DFT results

Formula; Symmetry; Case; Method; Remark; Result; measured
tetragonal F3Li2Na; #139; -; DFT-PBE; -; volume per atom 10 A^3/atom; -
tetragonal Ag2AlGaS4; #82; +2.4% biaxial strain in the (001) plane, other dimensions held; PET-OMAD-S (machine-learned potential); without LO-TO splitting; highest Γ-point phonon frequency 395 cm^-1; -
orthorhombic AgAlO2; #33; -2.4% biaxial strain in the (010) plane; WC; -; volume per atom 12 A^3/atom; unstrained AgAlO2 (Pna21): volume = 12.73 Å³/atom (diffraction)
Ga2STe2; -; sheet, on the lattice of Sb2STe2; DFT-PBEsol; -; DOS within ~0.2 eV of E_F 0.607 states/eV per atom; -